As measured, LiBr (Fm-3m) has a = 5.5 Å (rock-salt, powder X-ray diffraction). At the rVV10 level, rock-salt LiBr (space group Fm-3m) shows a lattice constant a of 5.485 Å. According to rVV10, zircon-type neodymium vanadate has a formation energy of -3.19 eV per atom. As measured, ZrRh3 (Pm-3m) has a volume of 14.68 Å³/atom (diffraction). At the BEEF-vdW level, L12 ZrRh₃ shows a volume of 15.7 Å³ per atom. In the lab, AgInO2 (R-3m) shows a smallest direct gap of 3.0 eV (3-layer polytype, powder, diffuse reflectance). According to DD-RSH-CAM with spin-orbit coupling, 3R-silver indium oxide (on the r2SCAN structure) has a calculated least direct gap of 3.31 eV. According to r2SCAN+U, inverse spinel nickel ferrite (space group Imma) (remark: in the model cell's axes, which needn't be the real crystal's) has an elastic constant C11 of 319 GPa, an elastic constant C12 of 128 GPa, an elastic constant C13 of 151 GPa, an elastic constant C33 of 272 GPa, an elastic constant C44 of 85.3 GPa and an elastic constant C66 of 60.5 GPa. According to G0W0@r2SCAN+U with spin-orbit coupling, rock-salt chromium nitride (on the r2SCAN structure) has a calculated band gap of 1.52 eV. In the lab, Hf2InC (P63/mmc) shows a = 3.3, c = 14.73 Å (MAX phase). According to revPBE, Hf2InC MAX phase (space group P63/mmc) has a lattice constant a of 3.343 Å and a lattice constant c of 14.970 Å. At the DFT-PBEsol level, lutetium nickel borocarbide (LuNi₂B₂C) (space group I4/mmm) shows a volume of 10.2 Å³ per atom. At the HSEsol level, nickel orthoborate kotoite shows a formation energy of -2.00 eV per atom. Experimentally, Cr3Si (Pm-3n) has a C44 of 128.7 GPa (single crystal, ultrasonic wave speeds). According to rev-vdW-DF2, A15 trichromium silicide has an elastic constant C33 of 494 GPa, an elastic constant C44 of 143 GPa and an elastic constant C66 of 143 GPa. When Sc5Pb3 (P63/mcm) is measured, a = 8.467, c = 6.158 Å (diffraction). At the DFT-PBE level, Sc₅Pb₃ (space group P6₃/mcm) shows a lattice constant c of 6.197 Å. At the G0W0@r2SCAN level, spinel zinc gallate (on the r2SCAN structure) shows a calculated band gap of 4.98 eV. According to r2SCANh, Rh₂Si (space group Pnma) has a formation energy of -0.85 eV per atom. According to DFT-PBE, GdPd (space group Cmcm) has a spin moment of Gd of 6.98 μB. At the vdW-DF3-opt2 level, SrAuSi₃ (space group I4mm) shows a formation energy of -0.40 eV per atom. Measurements on SnS2 (P-3m1) find a smallest direct gap of 2.88 eV (CdI2 type, single crystal, forbidden direct transitions, optical absorption). According to HISS, 2H-SnS2 (space group P-3m1) (on the r2SCAN+rVV10 structure) has a calculated least direct gap of 3.07 eV. Experimentally, ReB2 (P63/mmc) has a C33 of 1023 GPa (hexagonal ReB2 type, 295 K, resonant ultrasound spectroscopy), a C44 of 269 GPa (hexagonal ReB2 type, 295 K, resonant ultrasound spectroscopy) and a C66 of 241 GPa (hexagonal ReB2 type, 295 K, resonant ultrasound spectroscopy). According to r2SCAN+D3, hexagonal ReB2 (space group P63/mmc) has an elastic constant C33 of 1098 GPa, an elastic constant C44 of 285 GPa and an elastic constant C66 of 262 GPa. When NiAl (Pm-3m) is measured, the volume is 11.96 Å³/atom (diffraction). At the DFT-r2SCAN level, B2 NiAl (space group Pm-3m) shows a volume of 11.7 Å³ per atom. As measured, LiCdP (F-43m) has a band gap of 1.3 eV (half-Heusler). According to HISS, half-Heusler LiCdP (on the r2SCAN structure) has a calculated least direct gap of 1.79 eV. According to HSEsol, Ag₂In₂GeSe₆ (space group Cc) has a formation energy of -0.46 eV per atom. As measured, CdS (F-43m) has a = 5.832 Å (cubic, 300 K). According to HSEsol, zinc-blende cadmium sulfide (space group F4̄3m) has a lattice constant a of 5.818 Å. At the DFT-HSE06 level, C14 ScMn₂ shows a spin moment of Mn of 4.20 μB. When BN (F-43m) is measured, the refractive index is 2.117 (zincblende, visible range). When BN (hexagonal layered (hBN), P63/mmc) is measured, the size of the birefringence is 0.9 (single crystal, at 250 nm, optically negative, imaging spectroscopic ellipsometry). According to DFT-HSE06, cubic boron nitride (on the r2SCAN structure) (remark: on the structure from r²SCAN, of the electrons alone, at long wavelengths) has a refractive index of 2.10 and a birefringence of 0.000. At the vdW-DF-cx level, UO (space group Fm-3m) shows a net magnetic moment of 0.94 μB per atom. Experiment gives InP (F-43m) a volume of 25.41 Å³/atom (diffraction). According to optB88-vdW, cubic indium phosphide (space group F4̄3m) has a volume of 26.3 Å³ per atom. As measured, NiPS3 (C2/m) has an ordered moment of 1.05 μB (monoclinic layered honeycomb, for Ni, quoted from earlier experiment). At the optB88-vdW level, nickel phosphorus trisulfide (NiPS₃) (space group C2/m) shows a spin moment of Ni of 1.14 μB. In the lab, CuI (F-43m) shows a = 6.04 Å (zincblende (B3), 298 K). According to AM05, γ-CuI (space group F-43m) has a lattice constant a of 5.971 Å. At the r2SCANh level, α-Na2B4O7 (space group P-1) shows a calculated least direct gap of 6.20 eV. At the B3LYP level, FeGe(OH)₆ (space group P1) shows a calculated least direct gap of 3.58 eV. According to AM05, ZnB₁₂O₁₄(OH)₁₀ (space group P2₁/c) has a lattice constant a of 11.576 Å, a lattice constant b of 8.633 Å, a lattice constant c of 8.706 Å and a cell angle β of 101.67 degrees. As measured, Ag (Fm-3m) has a bulk modulus of 103.6 GPa (fcc, 298 K). At the PBE+D3 level, Ag (space group Fm-3m) shows a bulk modulus of 112 GPa. Experiment gives CsAuI3 (I4/mmm) a volume of 41.49 Å³/atom (297 K, diffraction). According to PBE0, tetragonal CsAuI₃ perovskite (space group I4/mmm) has a volume of 44.7 Å³ per atom.